hybrid DFT (HSE06) gives the (11-20) RbMgCrBr6 surface [P312, #149] (film 13.3 angstroms in thickness) a mean distance to the nearest neighbour of 2.591 Å, a distance between the film's outermost nuclei of 13.41 Å and a shortest distance between two atoms of 2.365 Å.

SCAN+rVV10 predicts that the point defect Co_{Ag} in LaAgCdP2 [P3m1, #156] (1/9 substitution) has a net spin moment of the cell of 2 μB and a largest spin moment on one atom of 1.852 μB.

In the lab, BaCu2SnSe4 (Ama2) shows a band gap of 1.72 eV (powder). HSE12s gives BaCu2SnSe4 [Ama2] a calculated widest gap near the Fermi level of 1.873 eV and a calculated gap between filled and empty levels of 1.873 eV.

DFT (r2SCAN) predicts that the point defect Al_{Ge} in Pt2Ge [I4/mmm, #139] (1/8 substitution) has a density of states within about 0.4 eV of the Fermi level of 0.275 states/eV per atom.

r2SCAN+D4 gives the point defect In_{Zn} (site 1 of 3) in YbZn11 [I4_1/amd, #141] (1/22 substitution) a density of states within about 0.4 eV of the Fermi level of 0.803 states/eV per atom.

DFT (PBEsol) gives the neutral point defect v_{Ge} (next to 3 Ge, 3 Mo, 2 Si and 2 W) in WMoSiGe3 [Cm, #8] (supercell size: 36 atoms) a density of states within about 0.4 eV of the Fermi level of 0.346 states/eV per atom.

DFT (PBEsol) gives Y4N2BrCl5 [Cm] an electron effective mass of 1.40 electron masses.

DFT (LDA) predicts that the (10-10) surface of IrAl6Si2 [P-62m] (17.3 Å film) has a work function of 4.0 eV.

DFT (r2SCAN) gives Rb2CoNi2S4 [Fmmm] a lattice constant a of 5.856 Å, a lattice constant b of 9.856 Å and a lattice constant c of 13.95 Å.

hybrid DFT (HSE06) gives the point defect Cu_{Pd} in VPd2Ag [P4/mmm, #123] (1/16 substitution) a density of states within about 0.4 eV of the Fermi level of 0.588 states/eV per atom.

Hartree-Fock predicts that the point defect Sb_{Se} in Ag2InGaSe2Te2 [C2, #5] (1/8 substitution) has a net spin moment of the cell of 1 μB and a largest spin moment on one atom of 0.413 μB.

DFT (r2SCAN) gives the (001) CoNiSi2 surface [P2_1, #4] (film 8.8 angstroms in thickness) a work function of 4.8 eV.

PBEsol0 predicts that wurtzite-derived cadmium germanium nitride has a calculated band gap of 2.9 eV.

DFT (PBEsol) predicts that RbKGe2H6 [Pm, #6] has a calculated band gap of 2.3 eV.

DFT (PBEsol) gives Co2PtNi2 [R-3m, #166] (remark: without LO-TO splitting) a highest zone-center phonon of 294 cm⁻¹.

revTPSS gives the (11-20) CaMg2S3 surface [P-3m1, #164] (film 9.4 angstroms in thickness) an ionization energy of 4.7 eV.

Measurements on LiCl (phase not stated) find a formation enthalpy of -409 kJ/mol (standard enthalpy). MACE-MPA-0 (machine-learned potential) predicts that lithium chloride [F-43m, #216] has a formation energy of -1.9 eV per atom.

DFT (LDA) gives MgMn2O8 [P-3m1] a calculated smallest direct gap of 1.650 eV.

HSE12 gives a free-standing 2D crystal of Pt3TeS2Se3 [Cm, #8] (N = 3 layers) (remark: doubtful) an ionization energy of 4.9 eV.

DFT (LDA) predicts that CaCrF5 [C2/c, #15] has a calculated widest gap near the Fermi level of 0.871 eV and a calculated gap between filled and empty levels of 0.871 eV.

HISS predicts that the (100) Rb2CdSnTe4 surface [I-42m, #121] (film 13.1 angstroms in thickness) has an electron affinity of 3.9 eV.

rev-vdW-DF2 gives Mg6IrPd2 [P-3m1, #164] a density of states within about 0.4 eV of the Fermi level of 0.338 states/eV per atom.

SevenNet-0 (machine-learned potential) predicts that CaGa2As2O7 [R32, #155] has a formation energy of -1.9 eV per atom.

Tersoff (force field) predicts that Si3Ge5 [Cm, #8] has a volume of 22 Å³ per atom.

DFT (r2SCAN) gives a neutral Zn-on-Co antisite in Zr2CoZn [P4/mmm] (32-atom cell) a mean outward shift of the defect site's first shell of neighbours of 0.042 Å and a largest shift of a host atom of 0.055 Å.

DFT (LDA) gives the point defect Si_{O} (4-fold site) in CaIrO3-type magnesium metagermanate (1/30 substitution) (remark: doubtful: it includes the strain energy of another functional's geometry) a substitution energy of 8.8 eV.

MACE-MPA-0 (machine-learned potential) predicts that HfSnGe2O8 [Imm2, #44] (remark: without LO-TO splitting) has a highest zone-center phonon of 795 cm⁻¹.

DFT (PBEsol) predicts that Ga substituting for Si in Fe5Al2Si [Fmmm] (1 in 4) has a substitution energy of 1.4 eV.

hybrid DFT (HSE06) predicts that the point defect Na_{Ta} (13-fold site) in Ta2Se [P4/nmm, #129] (1/16 substitution) has a density of states within about 0.4 eV of the Fermi level of 0.331 states/eV per atom.

HISS predicts that PdAgSn4 [P4/mmm, #123] has a density of states within about 0.2 eV of the Fermi level of 0.317 states/eV per atom.

SevenNet-0+D3(BJ) (machine-learned potential) predicts that Zn12Sb5As3O24 [P1, #1] has a transverse speed of sound in a polycrystal of 1.733 km/s and an elastic Debye temperature of 228.6 K.

optB86b-vdW predicts that MoNi2Si2 [P4/mbm, #127] has a density of states within about 0.4 eV of the Fermi level of 0.263 states/eV per atom.